DFT results

## InGaS$_3$ (Cmc2$_1$, orthorhombic), under uniaxial strain of -3% in the [100] direction
r2SCAN+D3(BJ) results
energy relative to the unstrained cell: 6.912 meV/atom
uniaxial stress, positive in tension: -3.378 GPa

## In3GaAlAs5 (Cm)
r²SCAN results
volume: 26 Å³/atom

## rutile SnO2 (P42/mnm)
EV93 results
theoretical smallest direct gap: 1.509 eV
measured: band gap 3.8 eV (rutile, powder, UV-vis-NIR diffuse reflectance)

## TaAgAl (I4mm, tetragonal)
GGA-PBEsol results
energy of formation: -0.1 eV/atom

## ZrAuAl (P-6m2, hexagonal)
LDA results
volume: 18 Å³/atom

## zinc metasilicate (Amm2, orthorhombic)
vdW-DF-cx results
energy of formation: -2.3 eV/atom
measured: ZnSiO3 (phase not stated): formation enthalpy -1262 kJ/mol

## Zr$_2$Ir$_3$Al$_2$ (R-3m, rhombohedral), at the lattice parameters of Zr$_2$Ir$_3$In$_2$
vdW-DF-C09 results
density of states within about 0.2 eV of the Fermi level: 0.350 states/eV per atom

## Mg$_2$TeSe (P4/nmm, tetragonal), (4,4) superlattice
GGA-PBEsol results
mean lattice thermal conductivity at 300 K: 2.537 W/(m K)
lattice thermal conductivity across the c axis at 300 K: 2.680 W/(m K)
lattice thermal conductivity along the c axis at 300 K: 2.252 W/(m K)
mean lattice thermal conductivity at 300 K with a single isotope of each element: 2.563 W/(m K)

## WPtRu (P4/nmm, tetragonal), at the lattice parameters of WPtCu
r²SCAN results
mean distance to the nearest neighbour: 2.614 Å
mean distance from the Ru site to its 12 nearest neighbours: 2.675 Å

## InGaPAs (Pm, monoclinic)
HSE results
remark: doubtful: it includes the strain energy of another functional's geometry
energy of formation: -0.4 eV/atom

## V2TiS5Te (P3m1)
rVV10 results
lowest optical phonon at the zone centre (negative if imaginary): 18.38 cm⁻¹

## CrB-type YSi (Cmcm), -1.6% uniaxial strain along [100]
r²SCAN results
theoretical band gap: 0.0 eV
measured: unstrained YSi (Cmcm): band gap 0 eV (metallic, no gap)

## Lu4Te3S3 (Pm)
vdW-DF2 results
hole mass (harmonic mean over directions): 0.395 m_e

## SiSe$_2$F$_5$ (C2/m, monoclinic)
HSE06+D3(BJ) results
volume: 16 Å³/atom

## Ba$_2$Cl$_5$ (Ibam, orthorhombic)
AM05 results
density of states within about 0.4 eV of the Fermi level: 0.234 states/eV per atom

## Ru3Si2 (P-3m1)
GGA-PBEsol results
phonon-limited resistivity at 300 K: 24 μΩ cm